Calculated properties

* AgFeO3 (Pm-3m): r2SCAN meta-GGA mean atomic volume 10.4 Å3/atom
* CsAgF5 (P4/nmm): r2SCAN meta-GGA calculated E_g^dir 0.23 eV
* clinocervantite (SbO2): PBEsol, fully quasi-harmonic PBEsol orientation-averaged coefficient of linear thermal expansion α at room temperature in the full quasiharmonic approximation 9.9 ×10⁻⁶ K⁻¹
* ThPTe (P21/c): HSE06 hybrid DFT net magnetic moment μ 0.00 Bohr magnetons per atom
* MgAlSiN3 (Cc): HSE06 hybrid DFT mean atomic volume 10.5 Å3/atom
* Ba2TeSe3 (C2): r²SCAN+rVV10 crystallographic density D_x 5.38 g/cm3, cohesion energy 4.08 eV atom⁻¹
* Rb3MnH5 (I4/mcm): r²SCAN+rVV10 ΔE_f -0.25 eV atom⁻¹
* AgMnF3 (I4/mcm): r²SCAN+U crystallographic density D_x 5.43 g/cm3, energy relative to the most stable decomposition products 32 meV atom⁻¹
* Li2GeO3 (Aem2): DFT (PBE) mean atomic volume 11.4 Å3/atom; vs lab value: Li2GeO3 (Cmc21): volume = 10.66 Å³/atom (diffraction)
* NaAsTeSe (Cc): r2SCAN meta-GGA net magnetic moment μ 0.00 Bohr magnetons per atom
* Fe2O3 (Imma): r²SCAN+U mean atomic volume 11.0 Å3/atom; vs lab value: Fe2O3 (R-3c): volume = 10.09 Å³/atom (diffraction)
* Cs2FeAuF6 (P4/mmm): r²SCAN+U maximum local moment m_max 4.04 Bohr magnetons, net magnetization 0.00 T, energetic preference for ferromagnetism over the lowest-lying alternative ordering -45 meV per magnetic atom
* Cs3(N3)Se (P-421m), compare: mixture: BEEF-vdW (remark: relaxed again to a volume 8% larger than its try's) BEEF-vdW formation energy -0.535 eV atom⁻¹, formation energy uncertainty from the BEEF-vdW ensemble 0.104 eV atom⁻¹, ensemble error estimate for the energy with respect to the mixture of competing phases 4 meV atom⁻¹, fraction of ensemble samples in which its formation from the competing phases is energetically favourable 0.0 %
* Gd2Ru2In (Immm): r2SCAN meta-GGA crystallographic density D_x 9.64 g/cm3, cohesion energy 4.98 eV atom⁻¹, DOS at E_F 0.68 per eV per atom
* LuRu2Si2 (I4/mmm): r2SCAN meta-GGA net magnetic moment μ 0.00 Bohr magnetons per atom
* NaScF4 (I41/a): r2SCAN meta-GGA ΔE_f -3.82 eV atom⁻¹